First-principles data

Within HSE06, iron thiogallate (FeGa₂S₄) in I-4 is found to have an electronic permittivity of 5.57, a refractive index of 2.36, a birefringence of 0.057, a reflectance below the gap of 0.164 and an electronic polarisability of 21.4 Å³ per formula unit. P₂S₇ in P2₁/c was studied in r2SCAN and r2SCAN+rVV10, where its electronic permittivity equals 4.95, its ionic permittivity equals 1.05, its refractive index equals 2.23, its birefringence equals 0.363, its reflectance below the gap equals 0.144 and its electronic polarisability equals 29.9 Å³ per formula unit. Within r2SCAN+U and HSE06, Ba2La2NiW2O12 in R-3m (remark: has imaginary modes) is found to have an electronic permittivity of 4.45, a refractive index of 2.11, a birefringence of 0.087, a reflectance below the gap of 0.127, an electronic polarisability of 32.3 Å³ per formula unit and a highest polar longitudinal frequency of 860 cm-1. Within r2SCAN+rVV10 and HSE06, C₈H₁₀CoN₄O₆S₂ in P-1 is found to have an electronic permittivity of 3.26, an ionic permittivity of 2.25, a refractive index of 1.80, a birefringence of 0.424, a reflectance below the gap of 0.082 and an electronic polarisability of 30.8 Å³ per formula unit. Within r2SCAN and r2SCAN+rVV10, Ca₂SnSe₃ in P-3m1 is found to have an electronic permittivity of 7.38, an ionic permittivity of 22.2, a refractive index of 2.72, a birefringence of 0.143, a reflectance below the gap of 0.213 and an electronic polarisability of 25.8 Å³ per formula unit. Within r2SCAN, La₃GaO₆ in Cmc2₁ is found to have an electronic permittivity of 4.03, an ionic permittivity of 13.3, a refractive index of 2.01, a birefringence of 0.024, a reflectance below the gap of 0.112 and an electronic polarisability of 18.9 Å³ per formula unit. Within HSE06, Tm(SeO₃)F in P2₁/c is found to have an electronic permittivity of 3.27, a refractive index of 1.81, a birefringence of 0.148, a reflectance below the gap of 0.083 and an electronic polarisability of 7.98 Å³ per formula unit. Within HSE06, Cr₄Se₃S₃ in R3 is found to have an electronic permittivity of 10.9, a refractive index of 3.30, a birefringence of 0.085, a reflectance below the gap of 0.286 and an electronic polarisability of 34.2 Å³ per formula unit. La₃ScS₆ in Pnnm was studied in HSE06, where its electronic permittivity equals 6.62, its refractive index equals 2.57, its birefringence equals 0.033, its reflectance below the gap equals 0.194 and its electronic polarisability equals 36.9 Å³ per formula unit. Within HSE06, cesium platinide (Cs₂Pt) in P6₃/mmc is found to have an electronic permittivity of 5.98, a refractive index of 2.45, a birefringence of 0.104, a reflectance below the gap of 0.176 and an electronic polarisability of 17.0 Å³ per formula unit. MgNiF6 in R-3 was studied in HSE06, where its electronic permittivity equals 2.71, its refractive index equals 1.65, its birefringence equals 0.020, its reflectance below the gap equals 0.060 and its electronic polarisability equals 7.59 Å³ per formula unit. Within r2SCAN+U and HSE06, Sr3Fe2WO9 in C2/m is found to have an electronic permittivity of 4.83, an ionic permittivity of 33.1, a refractive index of 2.20, a birefringence of 0.020, a reflectance below the gap of 0.140 and an electronic polarisability of 24.7 Å³ per formula unit. MnPt₃O₈ in R-3m was studied in r2SCAN+rVV10 and HSE06, where its electronic permittivity equals 6.65, its ionic permittivity equals 3.83, its refractive index equals 2.58, its birefringence equals 1.144, its reflectance below the gap equals 0.195 and its electronic polarisability equals 21.5 Å³ per formula unit. Within r2SCAN+U and HSE06, SrCrVO₅ in C2/c is found to have an electronic permittivity of 4.23, an ionic permittivity of 7.14, a refractive index of 2.06, a birefringence of 0.137, a reflectance below the gap of 0.119 and an electronic polarisability of 12.7 Å³ per formula unit. In the lab, CrSi2 (P6222) shows a refractive index of 2.732 (at 619.9 nm, polycrystalline film). In the lab, CrSi2 (P6422) shows an electronic permittivity of 30 (optical reflectivity). CrSi2 in Fddd was studied in r2SCAN, where its electronic permittivity equals 29.7, its ionic permittivity equals 32.6, its refractive index equals 5.45, its birefringence equals 1.207, its reflectance below the gap equals 0.476 and its electronic polarisability equals 7.50 Å³ per formula unit. Ba2Ag2CoO2Se2 in I4/mmm was studied in r2SCAN and PBEsol+U, where its electronic permittivity equals 7.86, its ionic permittivity equals 11.9, its refractive index equals 2.80, its birefringence equals 0.042, its reflectance below the gap equals 0.225 and its electronic polarisability equals 29.8 Å³ per formula unit. Within PBEsol+U, Ca6RuO8 in Fm-3m is found to have an electronic permittivity of 4.04, an ionic permittivity of 8.32, a refractive index of 2.01, a birefringence of 0.000, a reflectance below the gap of 0.113 and an electronic polarisability of 24.8 Å³ per formula unit. Within HSE06, Zr(O₂)(SO₄) in Pnma is found to have an electronic permittivity of 2.81, a refractive index of 1.68, a birefringence of 0.074, a reflectance below the gap of 0.064 and an electronic polarisability of 9.97 Å³ per formula unit. In experiments on AlF3 (R-3c), the refractive index is 1.38 (average index). rhombohedral aluminum fluoride was studied in r2SCAN, where its electronic permittivity equals 1.93, its ionic permittivity equals 2.83, its refractive index equals 1.39, its birefringence equals 0.001, its reflectance below the gap equals 0.026 and its electronic polarisability equals 2.42 Å³ per formula unit. Within HSE06, BaSrTe2 in R-3m is found to have an electronic permittivity of 5.30, a refractive index of 2.30, a birefringence of 0.004, a reflectance below the gap of 0.155 and an electronic polarisability of 22.5 Å³ per formula unit. Ca₂InSbO₆ in P2₁/c was studied in r2SCAN, where its electronic permittivity equals 3.90, its ionic permittivity equals 12.0, its refractive index equals 1.97, its birefringence equals 0.014, its reflectance below the gap equals 0.107 and its electronic polarisability equals 14.6 Å³ per formula unit. Within HSE06, Bi₃ScMo₂O₁₂ in C2/c is found to have an electronic permittivity of 4.79, a refractive index of 2.19, a birefringence of 0.058, a reflectance below the gap of 0.139 and an electronic polarisability of 33.9 Å³ per formula unit. Within HSE06, HfVF₆ in Fm-3m is found to have an electronic permittivity of 2.07, a refractive index of 1.44, a birefringence of 0.000, a reflectance below the gap of 0.033 and an electronic polarisability of 8.50 Å³ per formula unit. Within r2SCAN and r2SCAN+rVV10, I-copper tungsten sulfide is found to have an electronic permittivity of 6.31, an ionic permittivity of 0.35, a refractive index of 2.51, a birefringence of 0.448, a reflectance below the gap of 0.185 and an electronic polarisability of 22.4 Å³ per formula unit.